Crystal  Space group  Method  Cell volume per atom [Å3/atom]  experimental value
Li3Cu2O4  C2/m  BEEF-vdW  11  volume = 9.74 Å³/atom (diffraction)
ScIn3S6  P21/m  PET-OMat-S (machine-learned potential)  22  -